Computed values

Cu6InAuS4 [R-3] by GGA-PBEsol → volume 16.1 Å³/atom
antifluorite Li2S [Fm-3m] by r2SCAN+D4 → volume 15.2 Å³/atom; vs observed: volume = 15.62 Å³/atom (diffraction)